First-principles data

ordered GaAs$_{0.625}$Sb$_{0.375}$ (space group R3m, #160), keeping the Al$_{8}$As$_{5}$Sb$_{3}$ lattice / HISS / calculated energy gap 0.4 eV
HfS$_{3}$ (space group P2$_{1}$/m, #11), uniaxial strain ∥ [010]: +1.5% / rVV10 (remark: without LO-TO splitting) / highest phonon wavenumber at q = 0 (without LO–TO splitting) 492 cm⁻¹ [observed: unstrained HfS3 (P21/m): highest zone-centre phonon 524 cm⁻¹ (298 K, Ag mode, Raman)]
CaHfSb$_{2}$ (space group R3m, #160) / HSE / calculated energy gap 0.0 eV
TiRuNiAl (space group F$\bar{4}$3m, #216), keeping the HfRuNiAl lattice / WC / calculated energy gap 0.0 eV
LaInAl$_{3}$ (space group I4mm, #107) / r²SCAN / heat of formation -0.4 eV/atom
MgHfRuPt (space group F$\bar{4}$3m, #216) / LDA / atomic volume 15 Å³ per atom
LaFBr$_{2}$ (space group P6$_{3}$/mmc, #194), uniaxial strain ∥ [11$\bar{2}$0]: -0.75% / PBEsol+D3(BJ) (remark: doubtful: it relaxed to a cell whose proportions differ from the given one's by over 8%) / atomic volume 24 Å³ per atom
AgCuCdSiTe$_{4}$ (space group I$\bar{4}$, #82) / LDA / atomic volume 28 Å³ per atom
Ta$_{2}$V$_{3}$Mn (space group R$\bar{3}$m, #166), keeping the Zr$_{2}$V$_{3}$Mn lattice / r²SCAN / average nearest-neighbor distance 2.616 Å / average nearest-neighbor distance at the 16-coordinate Ta site 3.043 Å
marcasite-type RuAs$_{2}$, uniaxial strain ∥ [001]: +3% / r²SCAN / atomic volume 17 Å³ per atom [observed: unstrained RuAs2 (Pnnm): volume 16.61 Å³/atom (diffraction)]
NaAl$_{2}$BiO$_{6}$ (space group R3, #146) / MACE-MPA-0 (machine-learned potential) / c$_{44}$ 70.72 GPa / Hill-averaged Poisson ratio 0.276 / polycrystalline longitudinal sound velocity 6.486 km/s / v$_{t}$ (polycrystal) 3.610 km/s / Debye temperature derived from elastic moduli 542.0 K
ordered CaSe$_{0.25}$Te$_{0.75}$ (space group Cmmm, #65) / CAM-B3LYP / compression modulus 42 GPa
Cs$_{2}$RbNi$_{3}$H$_{9}$ (space group R$\bar{3}$m, #166) / HSE / density of states within about 0.4 eV of the Fermi energy 0.206 states/eV per atom
MgHgSn2As4 (space group I-4) / SCAN / calculated energy gap 0.0 eV
BaSrCuAg (space group F$\bar{4}$3m, #216) / WC / atomic volume 28 Å³ per atom
GeZr$_{2}$S$_{3}$Se$_{3}$ (space group P3m1, #156), +1.5% (10$\bar{1}$0) biaxial strain / rVV10 / atomic volume 24 Å³ per atom
ordered TlOCl$_{0.5}$Br$_{0.5}$ (space group Pmm2, #25) / r²SCAN+D3(BJ) / length of lattice vector a 3.736 Å / lattice constant b 4.188 Å / length of lattice vector c 8.479 Å / density 6.962 g/cm^3 / average nearest-neighbor distance 2.368 Å / mean Br–neighbor distance (2 nearest neighbors) 2.728 Å
Pb$_{3}$Zn$_{2}$Te$_{5}$ (space group I$\bar{4}$m2, #119) / GGA-PBEsol (remark: doubtful) / mean electronic dielectric constant ε$_{∞}$ 11.38 / orientationally averaged refractive index in the long-wavelength limit 3.374
Zr$_{2}$CuAs$_{4}$ (space group P$\bar{4}$m2, #115) / HISS / min. optical phonon freq. at Γ (imag. as negative) 82.65 cm⁻¹
Zr$_{3}$CN$_{2}$ (space group P$\bar{3}$m1, #164) / PET-OMAD-S (machine-learned potential) / compression modulus 229 GPa
YAP (YAlO$_{3}$), uniaxial strain ∥ [100]: +2.4% / r²SCAN / longest Y bond length in the first coordination shell 2.553 Å / average Poisson strain -0.610 %
CdPbBi2 (space group #122) / r²SCAN / density of states within about 0.4 eV of the Fermi energy 0.230 states/eV per atom / largest normal-mode wavenumber at the simulation cell's Brillouin-zone center 129.0 cm⁻¹
ScSbO$_{3}$ (space group C2/m, #12) / SevenNet-0+D3(BJ) (machine-learned potential) / min. optical phonon freq. at Γ (imag. as negative) 16.19 cm⁻¹
MgGeO$_{3}$ (space group C2/m, #12) / r²SCAN (remark: doubtful) / hole effective mass (harmonic mean over directions) 2.939 m_e
InAlO$_{3}$ (space group P6$_{3}$/mmc, #194), under 3 GPa pressure / HSE / calculated energy gap 4.2 eV
AuCu$_{2}$PS$_{4}$ (space group I$\bar{4}$2m, #121) / GGA-PBEsol / calculated energy gap 0.7 eV
In4AsN2P (space group Cm) / N12 / heat of formation 0.2 eV/atom
Sc$_{2}$HfN (space group Immm, #71), +2.4% (001) biaxial strain, out-of-plane dimension fixed / PET-OMat-S (machine-learned potential) / min. optical phonon freq. at Γ (imag. as negative) 139.9 cm⁻¹
TaB (space group Cmcm, #63), +1.6% (001) biaxial strain / WC / density of states within about 0.2 eV of the Fermi energy 0.230 states/eV per atom / avg. Fermi velocity v$_{F}$ 6.264 10⁵ m/s
monoclinic RbAsS2 (space group Cc), (010)-plane biaxial strain: +1% / HSE06+BSE / lowest direct exciton binding energy 1.012 eV / first bright exciton energy E$_{X}$ 1.858 eV
ZrIn$_{3}$ (space group I4/mmm, #139), +2.4% (001) biaxial strain, out-of-plane dimension fixed / GGA-PBEsol / density of states within about 0.2 eV of the Fermi energy 0.411 states/eV per atom / avg. Fermi velocity v$_{F}$ 5.689 10⁵ m/s / strain energy 16.46 meV/atom / half-trace of the in-plane stress tensor (compression negative) 4.653 GPa
CdSnZn2Te4 (space group I-4), -0.75% uniaxial strain along [001] / HSE / length of lattice vector a 6.603 Å / length of lattice vector c 12.61 Å / density 5.272 g/cm^3 / average nearest-neighbor distance 2.746 Å / shortest Sn–X distance (X in the first shell) 3.081 Å / longest Sn bond length in the first coordination shell 3.081 Å